DFT results

formula & space group & system & method & remark & result & experiment \\
\hline
V5WRu4 & P4/mmm & - & rev-vdW-DF2 & - & ΔE_f -0.21 eV per atom & - \\
PrNiSi & I4_1md & - & HISS & - & magnetization M 0.70 μ_B/atom & - \\
Ni8Al2P & Immm & -1.2% uniaxial strain along [100] & r2SCAN & - & cell volume per atom 11.1 Å^3/atom & - \\
Ca2MgO2I2 & C2/m & - & PBEsol & - & cell volume per atom 22.2 Å^3/atom & - \\
Nb3Ru6Ti2Al & Immm & - & HSE06 & - & computed electronic band gap 0.00 eV & - \\
hcp Ru & P63/mmc & - & PET-OMat-S (machine-learned potential) & - & cell volume per atom 13.8 Å^3/atom & volume = 13.57 Å³/atom (diffraction) \\
CaFe2Si2 & I4/mmm & -3% axial strain along [001] at fixed cross-section & LDA & - & density of electronic states g(E) within roughly 0.2 eV on either side of the Fermi level 0.773 states/eV per atom; largest on-site spin moment 0.000 μ_B & - \\
Cd8GaSi & P1 & - & AM05 & doubtful & density of electronic states g(E) within roughly 0.2 eV on either side of the Fermi level 0.301 states/eV per atom & - \\
UFeAl & P-62m & - & LDA & - & magnetization M 0.00 μ_B/atom & - \\
Mg4Pd6SnPb & C2/m & - & r²SCAN+rVV10 & - & cell volume per atom 16.5 Å^3/atom & - \\
Ti2TaS2Se4 & P3m1 & - & HSE06+D3(BJ) & doubtful: it includes the strain energy of another functional's geometry & ΔE_f -1.15 eV per atom & - \\
Co3AgCu2 & P3m1 & - & mBEEF & - & computed electronic band gap 0.00 eV & - \\
Pd8AgAu & P2/m & fixed Cu8AgAu cell & PET-OMat-S (machine-learned potential) & - & bulk elastic modulus 366 GPa & - \\
CoPd5 & Cmmm & - & MACE-MPA-0 (machine-learned potential) & - & cell volume per atom 14.8 Å^3/atom & - \\
KRb2Ag3O6 & C2/m & - & r2SCAN & - & cell volume per atom 16.8 Å^3/atom & - \\
Ti4Mn3Fe & I4/mmm & I4/mmm order with 42% unlike pairs & r2SCAN & - & crystal density 6.617 g/cm3; average nearest-neighbor distance 2.557 Å; unit cell dimension a 4.184 Å; cell length c 23.64 Å & - \\
B2 NpTe & - & - & MS1 & - & density of electronic states g(E) within roughly 0.2 eV on either side of the Fermi level 3.010 states/eV per atom; mean magnitude of the group velocity on the Fermi surface 0.934 10⁵ m/s; spin polarization P close to the Fermi level 95.69 %; largest on-site spin moment 4.411 μ_B & - \\
Cu2ZnO3 & P-3m1 & - & SCAN & doubtful: it includes the strain energy of another functional's geometry & ΔE_f -0.89 eV per atom & - \\
InTe2 & Cmcm & - & PET-OMAD-S (machine-learned potential) & doubtful: it includes the strain energy of another functional's geometry & ΔE_f -0.18 eV per atom & - \\
Zn2HfZrN4 & P2/m & - & PBEsol & - & computed minimum direct band gap 1.893 eV & - \\
PtMoTe4 & C2/m & - & LDA & doubtful: it includes the strain energy of another functional's geometry & ΔE_f -0.14 eV per atom & - \\
TaAlGe & I4mm & - & PET-OMat-S (machine-learned potential) & - & cell volume per atom 16.5 Å^3/atom & - \\
ScVCu4Ga2 & P4/mmm & - & PBEsol+DMFT & not the ground state & max. long-lived d moment (PM state) 2.587 μ_B; max. instantaneous d moment 2.959 μ_B & - \\
Sb2Se2Te & R3m & under +1.2% shear between [11-20] and [0001] & HSE06+D3 & - & computed minimum direct band gap 0.651 eV; energy relative to the unstrained structure 0.016 meV per atom; τ 0.186 GPa & - \\
In4Al3Sb4As3 & Imm2 & - & r2SCAN & - & hole conductivity effective mass (directional harmonic mean) 0.121 m_0 & - \\
wolframite-type GaTaO4 & - & -1% equibiaxial strain in (010) & r2SCAN & - & computed electronic band gap 4.12 eV & unstrained GaTaO4 (P2/c): band gap = 4.61 eV (powder, diffuse reflectance) \\
211 MAX phase V2AlC & - & - & PBEsol+DMFT & - & computed electronic band gap 0.00 eV & band gap = 0 eV (MAX phase, a metal, no gap) \\
Mn5Ir4 & I4/mmm & at 6 GPa & vdW-DF-cx & not the ground state; doubtful: the run may have ended in a false, metastable or unconverged electronic or spin state & density of electronic states g(E) within roughly 0.2 eV on either side of the Fermi level 1.219 states/eV per atom; spin polarization P close to the Fermi level 6.43 %; largest on-site spin moment 2.074 μ_B & - \\
ordered HfCuGe0.5Si0.5Sb & P-4m2 & - & PET-OMat-S (machine-learned potential) & without LO-TO splitting & highest-frequency Γ mode without LO–TO splitting 280 1/cm & - \\
ZrPd8 & I4/mmm & P = 4 GPa & r2SCAN & - & volume change -2.053 % & - \\
HfSnPtTe6 & P3m1 & - & rev-vdW-DF2 & - & cell volume per atom 29.2 Å^3/atom & - \\
alpha-N & Pa-3 & starting from the P213 structure & MVS & - & computed minimum direct band gap 8.135 eV & N2 (Pa-3): optical gap = 8.5 eV (film, 6 K, VUV absorption) \\